DFT results

At the r2SCAN+D3(BJ) level, YTeI [Pmmn] (remark: without LO-TO splitting) shows a highest phonon wavenumber at q = 0 (without LO–TO splitting) of 185 1/cm. According to PBEsol, trigonal Al2BP2As [P3m1, #156] has an electron effective mass of 0.34 m₀. At the HSEsol level, monoclinic ScCuSnS3 [P2_1/m, #11] (same cell size and shape as YCuSnS3) shows a computed lowest direct band-gap energy E_dir of 2.029 eV. At the LDA level, trigonal Al2Ge [P-3m1, #164] (remark: without LO-TO splitting) shows a highest phonon wavenumber at q = 0 (without LO–TO splitting) of 242 1/cm. At the PBEsol+D3 level, rhombohedral Na2LiAg3C6 [R32, #155] (+0.75% [11-20] uniaxial strain) shows an elastic strain energy of -0.005 meV per atom and a tension-positive uniaxial stress of 0.090 GPa. According to optB86b-vdW, trigonal Zr2Nb2CN [P3m1, #156] (same cell size and shape as Ta2Nb2CN) has a computed band gap E_g of 0.00 eV. According to HSE06, orthorhombic Sr3SSe2 [Immm, #71] has a computed band gap E_g of 3.08 eV. At the LDA (VWN) level, trigonal MnPt2Ni9 [P-3m1, #164] shows an average DOS within approximately ±0.4 eV of the Fermi level of 1.438 states/eV per atom, a spin polarization near the Fermi level of -31.22 % and a maximum spin magnetic moment on a single atom of 3.296 μ_B. At the optB86b-vdW level, FeSi-type manganese monosilicide shows an average DOS within approximately ±0.2 eV of the Fermi level of 0.686 states/eV per atom, a spin polarization near the Fermi level of -46.77 % and a maximum spin magnetic moment on a single atom of 1.030 μ_B. Experimentally, MnSi (P213) has an ordered moment of 0.4 μB (B20, for Mn, approximate, low-temperature helical phase). According to DD-RSH-CAM, rhombohedral CsLi2RhCl6 [R-3, #148] has a computed lowest direct band-gap energy E_dir of 6.487 eV. According to HSE06, monoclinic TaMn2S6 [C2/m, #12] (remark: doubtful: it includes the strain energy of another functional's geometry) has an E_f of -0.73 eV atom⁻¹. According to r2SCAN, tetragonal Ca4AsSbO [I4mm, #107] has a lowest optical phonon frequency at Γ (imaginary shown as negative) of 90.82 1/cm. According to PBEsol, Ag2ZnSiSe2S2 [C2] has an E_f of -0.43 eV atom⁻¹. At the HISS level, orthorhombic WIrNiSi3 [Pmm2, #25] shows a computed band gap E_g of 0.00 eV. According to PBEsol, CsNaPdH2 [I4mm] (+1.5% biaxial strain in the (001) plane, other dimensions held) (remark: doubtful) has a ⟨ε_∞⟩ of 7.858 and a polarization-averaged long-wavelength refractive index of 2.803. At the PBEsol level, zinc-blende ZnO (-2.4% [110] uniaxial strain) shows a cell volume per atom of 11.7 Å³/atom. As measured, unstrained ZnO (P63mc) has a volume of 11.90 Å³/atom (293 K, diffraction). According to HSE06, tetragonal SrAg2PbS4 [I-42m, #121] (+0.75% [100] uniaxial strain) has a cell volume per atom of 23.9 Å³/atom. According to r2SCAN, TaCrN [P4/nmm] (on the lattice of ZrCrN) has an average DOS within approximately ±0.2 eV of the Fermi level of 0.417 states/eV per atom. According to r2SCAN, M'-type yttrium tantalate (remark: without LO-TO splitting) has a highest phonon wavenumber at q = 0 (without LO–TO splitting) of 815 1/cm. As measured, YTaO4 (P2/c) has a highest zone-centre phonon of 818 cm⁻¹ (M' (modified monoclinic), powder, Raman-active modes only, Raman spectroscopy). According to PET-OMat-S (machine-learned potential), tetragonal CoNi4Al5 [P4/mmm, #123] has an E_f of -0.64 eV atom⁻¹. At the LDA level, monoclinic ZrTiTe4 [P2/m, #10] (+2.4% biaxial strain parallel to (100)) (remark: without LO-TO splitting) shows a highest phonon wavenumber at q = 0 (without LO–TO splitting) of 244 1/cm. According to PBEsol, rhombohedral BaPt3 [R-3m, #166] (remark: doubtful) has an average DOS within approximately ±0.2 eV of the Fermi level of 0.544 states/eV per atom and a Fermi velocity averaged over the Fermi surface of 5.564 10⁵ m/s. According to r2SCAN, tetragonal CaPbSe2 [P4/mmm, #123] (same cell size and shape as SrPbSe2) has an average distance from each atom to its closest neighbor of 3.109 angstrom and an avg. NN distance at the Ca site (6 neighbors) of 3.112 angstrom. According to PBEsol, hcp scandium [P6_3/mmc, #194] has a bulk elastic modulus of 57 GPa. In experiments on it, the bulk modulus is 58.4 GPa (hcp, 298 K).